{"compound": "Sn4Ge4Se7Te", "space_group": "Pm", "method": "rVV10", "cell volume per atom [Å³/atom]": 28}
{"compound": "pseudobrookite MgTi2O5", "system": "under 5 GPa pressure", "method": "PET-MAD-S 1.6 (machine-learned potential)", "cell volume per atom [Å³/atom]": 11, "lab value": "MgTi2O5 (Cmcm) at ambient pressure: volume = 11.37 Å³/atom (diffraction)"}